formula  symmetry  case  theory  remark  result  observed
VH4O2Cl2  C2/m, no. 12  -  PBEsol+U  not the ground state  computed widest gap near the Fermi level 2.446 eV; computed gap between filled and empty levels 2.446 eV  -
ordered W0.5Mo0.5STe  -  Se replacing S (SeS) (next to 1 Mo and 2 W) in a sheet, 1 in 12  r2SCAN meta-GGA  doubtful  ionization energy 4.50 eV  -
Li3TeF  Pm-3m, no. 221  -  HSE06 hybrid DFT  -  volume 14.6 Å³/atom  -
Ba2CuO4  I4/mmm, no. 139  Co replacing Cu (CoCu), 1 in 5  DFT (PBEsol)  -  substitution energy -2.09 eV  -
Sc3NiZn2(101) surface  P4/mmm, no. 123  12.3 Å film  DFT-LDA  -  density of states within about 0.2 eV of the Fermi level 0.846 states/eV per atom  -
zincblende InP  -  Sc replacing In (ScIn), 1 in 16  revTPSS  doubtful: it includes the strain energy of another functional's geometry  substitution energy -1.44 eV  -
scheelite-type CaMoO4  I41/a  -  TM  -  computed widest gap near the Fermi level 3.683 eV; computed gap between filled and empty levels 3.683 eV  band gap 3.79 eV (tetragonal scheelite, powder, UV-vis diffuse reflectance)
BaCaPb  P4/nmm  (101) surface, 8.9 Å film  r²SCAN+rVV10  -  electron affinity 3.67 eV  -
Ti2NbMoSe8  P1, no. 1  Bi replacing Se (BiSe) (site 1 of 4), 1 in 32  rVV10  -  density of states within about 0.4 eV of the Fermi level 0.617 states/eV per atom  -
TiTaNb2C3(11-20) surface  R3m, no. 160  7.8 Å film  r2SCAN meta-GGA  -  surface energy 3.40 J/m2  -
HfMoN2  P-6m2, no. 187  neutral Mo on the N site (MoN) (next to 2 Hf and 3 Mo), 32-atom cell, from the pure elements  HSE06 hybrid DFT  doubtful: it includes the strain energy of another functional's geometry  defect formation energy 5.61 eV  -
rocksalt TaC  Fm-3m, no. 225  Pd replacing Ta (PdTa), 1 in 16  HSEsol  -  density of states within about 0.4 eV of the Fermi level 0.294 states/eV per atom  -